Simulation summary

## α-Mg2C3(100) surface, 7.9 Å thick layer
HSE12s results
computed energy gap: 1.31 eV

## Mo4Cr3 (space group I4/mmm, no. 139)
hybrid DFT (HSE06) results
computed energy gap: 0.00 eV

## Ba2SrB2O6 (space group C2/m, no. 12)
hybrid DFT (HSE06) results
computed energy gap: 5.30 eV

## Ru2CoCu(11-20) surface (space group P-6m2, no. 187), 6.5 Å thick layer
HSEsol results
computed energy gap: 0.00 eV

## BaPd2Sb2(100) surface (space group P4/nmm, no. 129), 4.7 Å thick layer
hybrid DFT (HSE06) results
computed energy gap: 0.00 eV

## KNa2P(110) surface (space group Fm-3m, no. 225), 5.1 Å thick layer
SCAN+rVV10 results
computed energy gap: 0.35 eV

## LaFeSn3(100) surface (space group I4mm, no. 107), 4.7 Å thick layer
hybrid DFT (HSE06) results
computed energy gap: 0.00 eV

## ZnMoO4 (space group P2/c), (110) surface, 10.8 Å film
HISS results
computed energy gap: 4.57 eV
experimental value: ZnMoO4 (P2/c): optical gap = 3.17 eV (at an unstated temperature, by optical absorption, on a powder of microcrystals)

## CoCu5Al4(010) surface (space group C2/m, no. 12), 5.9 Å thick layer
hybrid DFT (HSE06) results
computed energy gap: 0.00 eV

## Ti3Rh (space group Cmcm), (001) surface, 4.4 Å film
PBEsol+DMFT results
computed energy gap: 0.00 eV

## PtIn5(100) surface (space group P21/m, no. 11), 4.2 Å thick layer
DFT (PBEsol) results
computed energy gap: 0.00 eV

## Ba5CaMg4(101) surface (space group P4/mmm, no. 123), 16.7 Å thick layer
hybrid DFT (HSE06) results
computed energy gap: 0.00 eV

## Sr2ScBiO6(010) surface (space group P21/c, no. 14), 5.8 Å thick layer
hybrid DFT (HSE06) results
computed energy gap: 2.91 eV

## YIr2P2(100) surface (space group P4/nmm, no. 129), 4.1 Å thick layer
DFT (PBEsol) results
computed energy gap: 0.00 eV

## Hg2PoTe (space group P4/mmm)
OFR2 results
computed energy gap: 0.00 eV

## Ti4GaC2S (space group P-6m2, no. 187)
hybrid DFT (HSE06) results
computed energy gap: 0.00 eV